Simulation summary

Calculations on TiCoSn (space group F-43m) with r²SCAN, corrected for spin-orbit coupling yield an E_f of -0.28 eV/atom. With r²SCAN0, we obtain for RbCu2VS4 (space group No. 40) an a of 7.431 Å, a b-axis lattice constant of 18.388 Å and a cell parameter along the c axis of 5.417 Å. Experiment gives it a = 7.382, b = 18.187, c = 5.413 Å (293 K, diffraction, on the paper's own axes). Calculations on NaCl-type calcium telluride with GGA-PBE yield a G_iso of 23.6 GPa, an aggregate Young's modulus of 58.4 GPa, an isotropic Poisson ratio ν of 0.237, an elastic stiffness constant C11 of 82.3 GPa, an elastic stiffness constant C12 of 14.5 GPa and an elastic stiffness constant C13 of 14.5 GPa. Calculations on beta-PbO2 (space group P42/mnm) with HSE yield a calculated smallest direct band-gap energy E_g,dir of 0.40 eV. With HSEsol, we obtain for beta-NaFeO2-type lithium thioindate a calculated smallest direct band-gap energy E_g,dir of 3.32 eV. When LiInS2 (Pna21) is measured, the band gap is 3.56 eV (295 K, optical transmittance). Calculations on α-cesium chloride (space group No. 221) (at the r2SCAN+rVV10 geometry) with QSGW with the vertex yield a calculated smallest direct band-gap energy E_g,dir of 8.56 eV. Measurements on it find a band gap of 8.1 eV. With r²SCAN+rVV10, we obtain for cubic gallium phosphide a mean atomic volume of 20.1 Å³/atom. When it is measured, the volume is 20.24 Å³/atom (diffraction). With vdW-DF-cx, we obtain for B2 LaAg an elastic stiffness constant C33 of 69.3 GPa, an elastic stiffness constant C44 of 24.8 GPa and an elastic stiffness constant C66 of 24.8 GPa. In the lab, LaAg (Pm-3m) shows a C44 of 20.9 GPa (270 K, elastic constant measurement).